Calculated properties

| Compound | Symmetry | System | Method | Volume per atom [Å³/atom] | measured |
|---|---|---|---|---|---|
| Li2Ni3O3F2 | I4/mmm | - | PBE+U | 9.1 | - |
| Janus SnSSe | - | pressure: 1 GPa | PBE+D3(BJ) | 23.3 | - |
| rhombohedral In$_2$S$_3$ | R$\bar{3}$m, rhombohedral | - | PET-OMat-S+D3(BJ) (machine-learned potential) | 22.1 | In2S3 (R-3c): volume 21.83 Å³/atom (diffraction) |
| rhombohedral Mg$_2$AsI | R3m, rhombohedral | biaxially strained by -3% in the (0001) plane | PBEsol | 30.0 | - |
| 4H-PbI$_2$ | - | - | LDA | 39.2 | volume 41.84 Å³/atom (diffraction) |
| hexagonal GaCuSe$_2$ | P6$_3$/mmc, hexagonal | - | LDA | 22.0 | GaCuSe2 (I-42d): volume 21.76 Å³/atom (293 K, diffraction) |
| ZnAl2SiN4 | Pm | - | PET-OMat-S (machine-learned potential) | 10.6 | - |
| orthorhombic ZnNiZr$_2$Ge$_2$ | Immm, orthorhombic | - | PBE | 16.8 | - |
| trigonal Au$_3$CsPCl | P3m1, trigonal | - | PBE | 32.8 | - |
| orthorhombic Ni$_5$PtFe$_2$ | Pmm2, orthorhombic | - | PET-OMat-S (machine-learned potential) | 11.7 | - |
| hexagonal Mo$_3$WN$_4$ | P$\bar{6}$m2, hexagonal | biaxially strained by +3% in the (0001) plane | PBE | 10.6 | - |
| rhombohedral MoSTe | R3m, rhombohedral | pressure: 2 GPa | LDA | 19.6 | - |
| WTi3Si4 | Pmm2 | at 2 GPa | PET-OMat-S (machine-learned potential) | 14.7 | - |
| Na2PdC2 | P-3m1 | -1% biaxial strain in the (0001) plane | PET-OMat-S (machine-learned potential) | 18.2 | - |
| trigonal MnLi$_2$N$_2$ | P$\bar{3}$m1, trigonal | uniaxial strain ε = +0.75% along [1$\bar{1}$00] | PET-OMat-S (machine-learned potential) | 8.5 | - |
| Ti3SnO8 | C2/m | -1.2% biaxial strain in the (001) plane | rigid-ion Morse (force field) | 10.7 | - |
| orthorhombic ScInN$_2$ | Pna2$_1$, orthorhombic | - | PET-MAD-S 1.6 (machine-learned potential) | 15.0 | - |
| TiTa5Al2C4 | P3m1 | -0.8% uniaxial strain along [11-20] | LDA | 12.7 | - |
| cubic SiO$_2$ | Fd$\bar{3}$m, cubic | biaxially strained by +1% in the (111) plane | PBEsol | 17.3 | unstrained SiO2 (Fd-3m): volume 15.04 Å³/atom (diffraction) |
| 1T-ZrTe$_2$ | - | - | rVV10 | 31.4 | - |
| tetragonal W$_4$N$_3$ | I4/mmm, tetragonal | - | PET-OMAD-S (machine-learned potential) | 10.9 | - |
| orthorhombic Sn$_2$SiGeO$_8$ | Pmmn, orthorhombic | - | rigid-ion Morse (force field) | 10.4 | - |
| hexagonal InTe | P6$_3$/mmc, hexagonal | - | r2SCAN+rVV10 | 35.9 | InTe (Fm-3m): volume 29.22 Å³/atom (diffraction) |
| orthorhombic TiHfGe$_2$ | Amm2, orthorhombic | biaxially strained by +3% in the (001) plane | PBE | 18.0 | - |
| V3Ge | Pm-3m | - | PET-OMat-S (machine-learned potential) | 13.7 | V3Ge (Pm-3n): volume 13.55 Å³/atom (diffraction) |
| orthorhombic AlGaCr$_4$B$_4$ | Cmmm, orthorhombic | - | MACE-MPA-0 (machine-learned potential) | 9.5 | - |
| hexagonal WNbS$_4$ | P$\bar{6}$m2, hexagonal | - | LDA | 17.6 | - |
| monoclinic Sn$_3$Cu | C2/m, monoclinic | - | PBEsol | 22.6 | - |
| Cd2GeSiN4 | P21 | - | PBEsol | 12.4 | - |
| tetragonal HgCdS$_2$ | P$\bar{4}$m2, tetragonal | - | PET-MAD-S 1.6 (machine-learned potential) | 25.8 | - |
| orthorhombic AuLiClI | Pmm2, orthorhombic | - | PBE+D3(BJ) | 26.2 | - |
| orthorhombic GaInPSb | Pmm2, orthorhombic | - | PBEsol | 26.8 | - |